Li2PdO3 (space group C2/m) by HSE06 → computed lowest direct band-gap energy E_dir 3.401 eV; vs experiment: band gap 2.29 eV (UV-vis diffuse reflectance)
NaInZrSe3 (space group P21/m) by optB88-vdW → computed lowest direct band-gap energy E_dir 0.604 eV
BaSrPF (space group P4/nmm) by r²SCANh → computed lowest direct band-gap energy E_dir 2.353 eV
AlGeSe (space group R-3m), cell parameters taken from AlGeTe by r²SCAN+D3(BJ) → computed lowest direct band-gap energy E_dir 0.877 eV
strontium gallium oxide (SrGa4O7) (space group C2/c), uniaxially strained by -0.75% along [010] by HSE06 → computed lowest direct band-gap energy E_dir 4.414 eV
t-HfO2 by LDA → computed lowest direct band-gap energy E_dir 4.632 eV; vs experiment: HfO2 (phase not stated): smallest direct gap 5.9 eV
GaAl3N4 (space group Amm2), +2% uniaxial strain along [100] by rSCAN → computed lowest direct band-gap energy E_dir 3.885 eV; vs experiment: Al0.75Ga0.25N (alloy, wurtzite, P63mc): band gap 5.25 eV (film, 300 K, deep-UV photoluminescence)
Pb2Cd2S3Se (space group R-3m), +3.6% shear strain between [1-100] and [0001] by TASK → computed lowest direct band-gap energy E_dir 1.975 eV
Rb2LiBi intermetallic (space group Cmcm) by HSE06 → computed lowest direct band-gap energy E_dir 0.992 eV
YBiO2I2 (space group P4mm), +3% biaxial strain in the (001) plane by DD-PBE0 → computed lowest direct band-gap energy E_dir 2.996 eV
Ge3Si5 (space group I-42m) by GW (G0W0 from r²SCAN) → computed lowest direct band-gap energy E_dir 1.169 eV
Ga2BNP2 (space group Cm) by GGA-PBEsol → computed lowest direct band-gap energy E_dir 0.574 eV